DFT results

MnCo2Pt3Ni2 (P4mm) by MACE-MPA-0 (machine-learned potential) -> volume 13 Å³ per atom
rhombohedral germanium selenide (R3m) by PBE -> elastic constant C33 35.16 GPa, elastic constant C44 27.29 GPa, Poisson's ratio (Hill average) 0.222, longitudinal speed of sound in a polycrystal 3.612 km/s, transverse speed of sound in a polycrystal 2.159 km/s, elastic Debye temperature 247.2 K
CoAgZn2 (P4/mmm), +0.5% biaxial strain in the (001) plane by PBEsol -> mean Fermi velocity 4.938 10⁵ m/s
WMoS3Se (P3m1), -3.6% uniaxial strain along [0001] by HSE06@PBE -> computed band gap 0.9 eV
tetragonal PTO, same cell size and shape as BaTiO₃ by GW (G0W0@PBE) -> computed band gap 3.4 eV
Mn3Co3Sn2 (P-4m2), -1.6% biaxial strain in the (001) plane by WC -> net magnetic moment 1.4 μB per atom
LaCuSi (P63/mmc) by PBEsol -> density 6.153 g/cm³, mean distance to the nearest neighbour 2.667 Å, lattice constant a 4.184 Å, lattice constant c 8.208 Å, mean distance from the Si site to its 3 nearest neighbours 2.416 Å [experimental value: a = 4.265, c = 8.154 Å (diffraction)]
tetragonal SiHfCN (P4/mmm) by PBEsol -> volume 11 Å³ per atom
hexagonal MoWS₂Se₂ (P6̄m2), (0001) biaxial strain, ε = +3% by GFN1-xTB (tight binding) -> energy relative to the unstrained cell 18.81 meV/atom, mean in-plane stress, positive in tension 5.272 GPa
AsF5 (I4/m), -1.6% biaxial strain in the (001) plane by PBE+D3(BJ) -> lattice constant c 3.860 Å, density 3.536 g/cm³, mean distance to the nearest neighbour 1.761 Å, shortest distance from As to its first shell of neighbours 1.727 Å, longest distance from As to its first shell of neighbours 1.930 Å, strain normal to the (001) plane 0.114 %
CsHgAs3O6 (R3) by r2SCAN+D3(BJ) (remark: doubtful: it includes the strain energy of another functional's geometry) -> formation energy -1.2 eV per atom
tetragonal LiBPbO₄ (I4̄) by LDA -> hole mass (harmonic mean over directions) 2.656 m_e
monoclinic GeSi₃O₈ (C2), (001) biaxial strain, ε = +2% by HSE06@PBE -> computed band gap 6.5 eV
TiNiSi2 (P4/mmm), +3% uniaxial strain along [001], other dimensions held by WC -> computed band gap 0.0 eV
rhombohedral In₃Au₂Sb (R3m), (0001) biaxial strain, ε = -1.5% by PET-OMAD-S (machine-learned potential) -> energy relative to the unstrained cell 2.135 meV/atom, mean in-plane stress, positive in tension -0.996 GPa
Zr3Si3N8 (Imm2) by PBE -> lattice constant a 6.380 Å, lattice constant b 6.954 Å, lattice constant c 7.524 Å, density 4.676 g/cm³, mean distance to the nearest neighbour 1.809 Å
orthorhombic Al₂GaSb₃ (Imm2), ε_[010] = +1%, uniaxial by AM05 -> hole mass (harmonic mean over directions) 0.111 m_e
monoclinic InScN₂ (Pm) by HSE06 -> computed smallest direct gap 2.764 eV
cubic HfAs (Fm3̄m) by PBEsol -> bulk modulus 138 GPa
hexagonal zirconium nitride (P6₃/mmc) by PBEsol -> formation energy -1.6 eV per atom [experimental value: ZrN (fcc metal lattice, Fm-3m): formation enthalpy -365.3 kJ/mol (298 K)]
B2 TiRu (Pm-3m) by r2SCAN -> volume 14 Å³ per atom [experimental value: volume 14.47 Å³/atom (diffraction)]
AlCu (R-3m) by PW91 -> lowest optical phonon at the zone centre (negative if imaginary) 174.7 cm⁻¹
Si5C3Ge2 (I-4m2) by PBE -> density of states within about 0.2 eV of the Fermi level 0.198 states/eV per atom
tetragonal ScYN₂ (P4/mmm) by WC -> volume 13 Å³ per atom